CHGNet 0.3.0 (machine-learned potential) run on ZnMn2CrO6 (space group R3, no. 146), -0.75% (0001) biaxial strain finished: volume = 10.4 Å³/atom
DFT-PBEsol run on MnAu7 (space group Fm-3m, no. 225), in the MnRh7 lattice finished: magnetic moment = 0.00 μB/atom
DFT-HSE06 run on Sr4PBiS (space group I4mm, no. 107), pressure: 2 GPa finished: volume = 33.5 Å³/atom
GLLB-SC run on CB4Cl6O (space group R3m, no. 160) (remark: doubtful: the result may have an error that comes from the set-up or the analysis) finished: electron effective mass = 3.18 m_e
HSE06+D3(BJ) run on C10H10Cl4N2Pt (space group C2/m, no. 12), pressure: 1.5 GPa finished: volume = 10.7 Å³/atom [experimental value: C10H10Cl4N2Pt (C2/m) at ambient pressure: volume = 11.74 Å³/atom (173 K, diffraction)]
PET-OMAD-S (machine-learned potential) run on TiAu4 (space group I4/m), +0.5% uniaxial strain along [100] finished: energy relative to the unstrained cell = 0.103 meV/atom, uniaxial stress, positive in tension = 0.416 GPa
DFT (LDA) run on americium antimonide (AmSb) (space group R-3m, no. 166) finished: magnetic moment = 0.00 μB/atom
r²SCAN+rVV10 run on 1T-tantalum disulfide finished: density = 6.964 g/cm³, mean distance to the nearest neighbour = 2.469 Å, lattice constant a = 3.370 Å, lattice constant c = 5.943 Å, mean distance from the S site to its 3 nearest neighbours = 2.469 Å [experimental value: density = 7.16 g/cm³ (1s, x-ray), a = 3.366, c = 5.898 Å (powder XRD refinement)]